Calculated properties

Q: What does GGA-PBE give for hexagonal Co3VYC (space group P6/mmm)?
A: The magnetic moment is 0.0 μB per atom.

Q: What does GGA-PBEsol give for orthorhombic NiMnCoFe (space group Pmmm) (remark: not the ground state)?
A: The magnetic moment is 1.1 μB per atom.
In experiments on NiMnCoFe (fcc, Fm-3m), the saturation moment per atom is 0.19 μB (as-cast, not at 0 K).

Q: What does DFT-LDA give for monoclinic MnCdPI (space group Cm) (biaxially strained by +1% in the (001) plane)?
A: The magnetic moment is 0.0 μB per atom.

Q: What does rev-vdW-DF2 give for monoclinic MnPO3 (space group C2/m)?
A: The magnetic moment is 0.0 μB per atom.

Q: What does HSE give for tetragonal MnKSb (space group P4/nmm)?
A: The magnetic moment is 0.0 μB per atom.

Q: What does RPBE give for monoclinic Ni8CoFe2Mn (space group C2/m) (-1% [100] uniaxial strain)?
A: The magnetic moment is 1.3 μB per atom.

Task: estimate the DFT-LDA result for hexagonal Pd3MnB2C2 (space group P-6m2).
Answer: magnetic moment 0.2 μB per atom

Q: What does vdW-DF-cx give for trigonal SnVHf2Se8 (space group P-3m1)?
A: The magnetic moment is 0.1 μB per atom.

Q: What does GGA-PBEsol give for orthorhombic NiFe4 (space group Fmmm) (biaxially strained by +2% in the (001) plane)?
A: The magnetic moment is 2.0 μB per atom.
In the lab, unstrained Fe0.8Ni0.2 (alloy) shows a saturation moment per atom of 2.22 μB.

Q: What does DFT-LDA give for cubic SnNiAg2 (space group Fm-3m) (at the lattice parameters of Cu2NiSn)?
A: The magnetic moment is 0.0 μB per atom.

Q: What does WC give for hexagonal NiCeAs (space group P63/mmc)?
A: The magnetic moment is 0.0 μB per atom.

Task: estimate the DFT-LDA result for tetragonal Mn2BaAs2 (space group I4/mmm) (biaxially strained by +0.5% in the (001) plane).
Answer: magnetic moment 0.0 μB per atom

Task: estimate the r²SCAN result for CdI2-type FeBr2 (+1% [11-20] uniaxial strain).
Answer: magnetic moment 1.3 μB per atom
In the lab, unstrained FeBr2 (P-3m1) shows a saturation moment per atom of 1.416 μB (in a saturating field, 4.2 K, magnetization above the metamagnetic transition at 3.15 T).

Q: What does GGA-PBEsol give for tetragonal FeNi (space group P4mm)?
A: The magnetic moment is 1.6 μB per atom.
As measured, Fe0.5Ni0.5 (alloy, Fm-3m) has a saturation moment per atom of 1.56 μB (single crystal, 300 K, disordered, volume magnetization).

Q: What does LDA+U give for CaMnC2O6 (space group R-3)?
A: The magnetic moment is 0.5 μB per atom.

Q: What does DFT-LDA give for hexagonal CuCo (space group P63/mmc)?
A: The magnetic moment is 0.8 μB per atom.